First-principles data

r²SCAN predicts that the zinc nickel ruthenium oxide Zn$_{2}$Ni$_{3}$RuO$_{8}$ (R-3m, rhombohedral) has a formation energy of -1.31 eV per atom.
GGA-PBEsol predicts that the strontium manganese molybdenum oxide Sr$_{2}$MnMoO$_{6}$ (Fm-3m, cubic) has a net magnetic moment of 0.12 μB per atom.
r²SCAN gives PbCoF8 (R-3) a volume of 11.7 Å³ per atom.
r²SCAN gives the thallium osmium oxide Tl$_{3}$OsO$_{5}$ (Pmma, orthorhombic) a density of 8.44 g/cm³, an energy above competing phases of -32 meV/atom and a cohesive energy of 4.15 eV/atom.
r2SCAN+U gives KV$_{2}$SiO$_{6}$ (Cc, monoclinic) a formation energy of -2.65 eV per atom.
r²SCAN predicts that the calcium iron hydride Ca$_{2}$FeH$_{6}$ (Fm-3m, cubic) has a calculated band gap of 2.05 eV.
r2SCAN linear response gives the lithium manganese silver phosphide Li$_{2}$MnAgP$_{2}$ (I-42d, tetragonal) (transition: Curie) a mean-field Curie temperature by linear response of 573 K, a Curie-Weiss temperature by linear response of 573 K and a magnon bandwidth by linear response of 115 meV.
rev-vdW-DF2 predicts that BaBi$_{2}$Te$_{2}$Se$_{2}$ (R-3m, rhombohedral) has a density of 6.75 g/cm³.
r2SCAN+U predicts that the radium cobalt oxide RaCoO$_{3}$ (P6$_{3}$/mmc, hexagonal) has a calculated band gap of 1.35 eV.
GGA-PBE predicts that CuSe$_{2}$O$_{5}$ (C2/c, monoclinic) has a net magnetic moment of 0.00 μB per atom.
r²SCAN gives the gadolinium manganese hydride GdMn$_{2}$H$_{6}$ (F-43m, cubic) a largest atomic moment of 6.89 μB, a magnetisation of 0.00 T and a lead of parallel spins over the best other order of -17 meV per magnetic atom.
r²SCAN gives Ca2CdTeO6 (P21/c) a density of 5.40 g/cm³, an energy above competing phases of -1 meV/atom and a cohesive energy of 4.64 eV/atom.
r2SCAN+rVV10 predicts that the thallium zinc bromide Tl$_{2}$ZnBr$_{4}$ (Fd-3m, cubic) has a bulk modulus of 25 GPa.
r2SCAN+rVV10 predicts that the cesium copper chloride Cs$_{2}$Cu$_{2}$Cl$_{5}$ (P4/mmm, tetragonal) has a calculated band gap of 0.00 eV.
r²SCAN predicts that the barium strontium tantalum oxide BaSrTa$_{2}$O$_{7}$ (Immm, orthorhombic) has a formation energy of -3.33 eV per atom.
HSE predicts that the cesium gold arsenide Cs$_{5}$AuAs$_{2}$ (R-3m, rhombohedral) has a calculated least direct gap of 1.78 eV.
HSE predicts that the cesium silver oxide Cs$_{3}$AgO$_{2}$ (C2/c, monoclinic) has a calculated band gap of 2.60 eV.
DD-r2SCANH with spin-orbit coupling predicts that smithsonite (ZnCO$_{3}$) (R-3c, rhombohedral) has a calculated band gap of 7.68 eV.
r2SCAN+rVV10 predicts that the sodium nickel oxide NaNi$_{3}$O$_{6}$ (Cm, monoclinic) has a shear modulus of 39 GPa and a Young's modulus of 99 GPa.
r2SCAN+rVV10 predicts that Sc(IO$_{3}$)$_{3}$ (R-3, rhombohedral) has a net magnetic moment of 0.00 μB per atom.
HSE gives Cs4Sn2S5 (Cm) a calculated band gap of 3.09 eV.
PBE force theorem, Monte Carlo gives intermetallic Co$_{6}$RhPd (P-6m2, hexagonal) (transition: Curie) a Curie temperature by the force theorem of 1288 K.
r2SCAN+U predicts that the barium cobalt niobium oxide Ba$_{2}$CoNbO$_{6}$ (I4/mmm, tetragonal) has a density of 6.51 g/cm³.
r2SCANh predicts that ilmenite AgSbO$_{3}$ (R-3, rhombohedral) has a calculated band gap of 1.62 eV. In the lab, AgSbO3 (R-3) shows an optical gap of 2.5 eV (at room temperature, by spectroscopic ellipsometry, on a pressed pellet).
r2SCAN+rVV10 gives the actinium tin nitride AcSnN (C2/m, monoclinic) a volume of 24.4 Å³ per atom.
r²SCAN predicts that Lu2MnFeO6 (P21/c) has a density of 8.49 g/cm³ and a cohesive energy of 6.24 eV/atom.
r²SCAN gives intermetallic Li$_{7}$Rh (Pmna, orthorhombic) a formation energy of -0.01 eV per atom.
r2SCAN+rVV10 gives the cesium potassium copper antimonide CsKCuSb (Cmcm, orthorhombic) a volume of 34.7 Å³ per atom.
HSE predicts that TlSbTeSe (P2$_{1}$/m, monoclinic) has a calculated least direct gap of 0.92 eV.
rev-vdW-DF2 predicts that the copper bromide CuBr$_{2}$ (I-4, tetragonal) has a formation energy of -0.22 eV per atom. In the lab, CuBr2 (monoclinic, C2/m) shows a formation enthalpy of -143 kJ/mol.
HSE predicts that the rubidium copper iodide RbCuI$_{4}$ (P4$_{2}$/m, tetragonal) has a calculated least direct gap of 1.80 eV.
HSE gives WN2 (P-6m2) a calculated band gap of 1.66 eV.